First-principles data

The (221) surface plane of Cu3Au-type MnPt₃ was studied in r²SCAN, where its electron work function equals 4.9 eV.
Within DFT-LDA, Hf1 Sc3 Si8 in Pmm2, #25 is found to have a magnetic moment of 0.0 μB/atom.
CuV2S4 in P3m1 was studied in r2SCAN+rVV10, where its density equals 4.35 g/cm^3, its signed distance to the hull of all other phases (positive above) equals 92 meV/atom, its E_coh equals 4.69 eV/atom and its DOS at EF equals 0.30 per eV per atom. When CuV2S4 (spinel, Fd-3m) is measured, the density is 4.12 g/cm³ (X-ray density).
Within r²SCAN, Hf2 Mn3 Ta1 in P4/mmm, #123 is found to have an average volume per atom of 16 Å^3/atom.
Cu2CdGeTe3Se in Cm was studied in r2SCAN+rVV10, where its theoretical direct band gap equals 0.17 eV.
defect chalcopyrite HgGa₂Te₄ in I4̄, #82 was studied in r²SCAN (remark: no self-trapped carrier was found), where its self-trapping energy EST of a hole equals 0.00 eV.
Al15 Ge16 O48 W1 in P312, #149 was studied in r²SCAN, where its density equals 4.43 g/cm^3, its signed distance to the hull of all other phases (positive above) equals 62 meV/atom and its E_coh equals 5.64 eV/atom.
The (101) surface of alpha-AgSbS2 in C2/c was studied in band alignment in G0W0 (on r2SCAN's bands) (remark: about 0.8 eV less on a face of like energy), where its conduction-band discontinuity ΔEC with respect to InP (one-shot GW, lowest-energy surface) equals 0.88 eV.
The (110) surface of BaZnIn3 in I4mm was studied in r²SCAN, where its surface energy per unit area equals 0.7 J m-2.
Within r2SCAN+rVV10, the (111) surface plane of Ag1 Ir1 Lu2 in Fm3̄m, #225 is found to have an electron work function of 3.4 eV.
A neutral O vacancy defect (v_O) in Ge1 O8 Zr3 in I4̄2m, #121 (O-rich) was studied in r2SCANh, where its formation energy equals 4.5 eV.
Sr10Bi4O3 in I4/mmm was studied in r2SCAN+rVV10, where its magnetic moment equals 0.0 μB/atom.
Within r2SCAN+rVV10, K2Pb2O3 in I213 is found to have a shear modulus G of 17 GPa and an elastic modulus of 43 GPa.
Fe4Zn5 in I4/mmm was studied in r²SCAN, where its ΔHf equals 0.0 eV/atom.
Au4 Cs12 K1 in Im3̄, #204 was studied in r²SCAN, where its density equals 3.01 g/cm^3, its signed distance to the hull of all other phases (positive above) equals 28 meV/atom, its E_coh equals 1.49 eV/atom and its DOS at EF equals 0.83 per eV per atom.
Within DD-r2SCANH with spin-orbit coupling, Ba1 F8 In2 in C2/m, #12 is found to have a DD-r2SCANH minimum direct gap minus fundamental gap of 0.00 eV.
Ba2AgAl7 in P4mm was studied in r2SCAN, from the Fermi surface, where its mean plasma energy ħω_p equals 3.75 eV.
rhombohedral Bi₂Se₃ in R3̄m, #166 was studied in r2SCAN+rVV10, where its shear modulus G equals 20 GPa and its elastic modulus equals 51 GPa. Measurements on Bi2Se3 (R-3m) find a Young's modulus of 58.6 GPa (film, polycrystalline, (00l)-textured, nanoindentation).
Within HSEsol, Hg1 In4 Se3 in Pmn2₁, #31 is found to have an average volume per atom of 32 Å^3/atom.
Within r2SCAN+rVV10, Mo1 Te1 in P6₃/m, #176 is found to have an average volume per atom of 27 Å^3/atom.
Ga1 S1 in Pnnm, #58 was studied in r²SCAN, where its shear modulus G equals 20 GPa and its elastic modulus equals 50 GPa.
Nb3 S3 Se1 in P6₃/m, #176 was studied in r²SCAN, where its average volume per atom equals 21 Å^3/atom.
Ag16Cd8RhSi7O32 in P1 was studied in HSE, where its theoretical energy band gap equals 1.3 eV.
Within HSE, Ba1 Mg2 O3 in P3̄m1, #164 is found to have a theoretical energy band gap of 2.7 eV.
Within r2SCAN+rVV10, harmonic, KAg2TaSe4 in Ama2 is found to have a lowest zone-centre optical mode frequency calculated with r2SCAN (negative if imaginary) of 12 cm-1, a highest optical phonon frequency at the Gamma point calculated with r2SCAN without LO/TO splitting of 279 cm-1, a lowest r2SCAN vibrational frequency among modes that double the unit cell (negative for an imaginary mode) of -24 cm-1, a frequency of the most unstable phonon mode from r2SCAN (negative, or 0 if all modes are stable) of -24 cm-1 and a highest lattice vibrational frequency from the r2SCAN meta-GGA of 284 cm-1.
Within r2SCAN+rVV10, Ca2 Cu1 P3 Zn2 in P6₃/mmc, #194 is found to have an average volume per atom of 19 Å^3/atom. Experimentally, it has a volume of 19.04 Å³/atom (diffraction).
An I-for-Te substitution (I_Te) in ordered Bi₂Te₁.₅S₁.₅ in R3m, #160 was studied in a hydrogen-like model (on r2SCAN+rVV10's band mass) (remark: a hydrogen-like estimate), where its donor ionization energy ΔED from the conduction band edge equals 0.00 eV and its trap depth of the deepest defect level, relative to the nearest band edge equals 0.00 eV.
Within r²SCAN, the (001) surface plane of Mg1 Na1 P1 in P4/nmm, #129 is found to have an ionization energy of 3.0 eV.
Ba1 Hf1 N2 in P4/nmm, #129 was studied in r2SCAN+rVV10, where its density equals 8.04 g/cm^3, its signed distance to the hull of all other phases (positive above) equals -111 meV/atom and its E_coh equals 6.28 eV/atom.
Within r²SCAN, the (210) surface of LaGe in Pnma is found to have a surface energy per unit area of 0.8 J m-2.
Within r²SCAN, the (102) surface plane of Al1 Fe2 Pt3 in P4/mmm, #123 is found to have a surface energy per unit area of 1.9 J m-2.
O13 Ti8 in R3̄, #148 was studied in r2SCAN+U+rVV10, where its incompressibility equals 164 GPa.